Computed values

Q: What does r2SCAN meta-GGA give for OsWRe2O12 in R-3m, no. 166?
A: The formation energy is -1.74 eV per atom.

Q: What does r2SCAN meta-GGA give for Ta3SbS6 in P6_322, no. 182?
A: The formation energy is -1.03 eV per atom.

Task: estimate the r2SCAN meta-GGA result for Zn2Te3O8 in C2/c, no. 15.
Answer: formation energy -1.28 eV per atom
In experiments on it, the formation enthalpy is -1722 kJ/mol (powder, 298.15 K, acid-solution calorimetry in 5 N HCl).

Q: What does r2SCAN+rVV10 give for CsScP2Se6 in P2_12_12_1, no. 19?
A: The formation energy is -0.86 eV per atom.

Task: estimate the r2SCAN meta-GGA result for LaMgZnNbN4 in Cc.
Answer: formation energy -1.02 eV per atom

Q: What does r2SCAN meta-GGA give for Li3MgZrNb3W4O24 in P2, no. 3?
A: The formation energy is -2.67 eV per atom.

Q: What does r2SCAN meta-GGA give for ruthenium monophosphide in Pnma, no. 62 (non-spin-polarized)?
A: The formation energy is -0.62 eV per atom.

Task: estimate the GGA-PBEsol result for Ca3Ta2N4 in P-3m1, no. 164.
Answer: formation energy -1.20 eV per atom

Task: estimate the r2SCAN meta-GGA result for BaCd2P2 in P-3m1, no. 164.
Answer: formation energy -0.76 eV per atom

Q: What does r2SCAN meta-GGA give for Sr3FeWMoO9 in P4mm?
A: The formation energy is -2.62 eV per atom.

Q: What does r2SCAN+rVV10 give for trifluorosulfonium tetrafluoroborate in P2_13, no. 198 (non-spin-polarized)?
A: The formation energy is -2.35 eV per atom.
In the lab, (SF3)(BF4) (phase not stated) shows a formation enthalpy of -2025 kJ/mol (298 K).

Task: estimate the r2SCAN+U result for vanadium pentoxide in P4_2/mbc, no. 135.
Answer: formation energy -2.27 eV per atom
Measurements on V2O5 (Pmmn) find a formation enthalpy of -370.6 kcal/mol (298.15 K).